DFT results

InGaP2S8 [P222] by r²SCAN+rVV10 => gap slope with pressure 61.0 meV/GPa, computed gap slope with log volume -0.62 eV, computed least direct gap slope with log volume -0.62 eV, hydrostatic bulk modulus 10.1 GPa
tetragonal Mg$_2$Pt$_4$CuSi$_3$ [P$\bar{4}$m2, #115] by r2SCAN => nearest neighbours (Pt–Si) 2.29 Å, nearest neighbours (Pt–Cu) 2.54 Å, nearest neighbours (Mg–Pt) 2.83 Å
tetragonal CaHfPt [P4/nmm, #129] by r2SCAN => computed band gap 0.00 eV
HgS [Pm-3n] by r²SCAN+rVV10 => volume 31.9 Å³/atom; vs observed: HgS (F-43m): volume = 25.05 Å³/atom (diffraction)
rhombohedral vanadium(II) bromide [R$\bar{3}$m, #166] by r²SCAN+U+rVV10 => mean Bader charge (V) 1.34 e, mean Bader charge (Br) -0.67 e
La5Pt3Cu2Al15 [I4mm] by r2SCAN => interband ε2 (0.5 eV) 63, interband ε2 (0.75 eV) 48, interband ε2 (1 eV) 30, interband ε2 (1.25 eV) 27, interband ε2 (1.5 eV) 28, interband ε2 (2 eV) 21
SrSn3S4 [Pm] by r²SCAN+rVV10 => bulk modulus 42 GPa
monoclinic C$_3$H$_9$SBr [P2$_1$/m, #11] by r²SCAN+rVV10 => elastic constant (C46) 0.3 GPa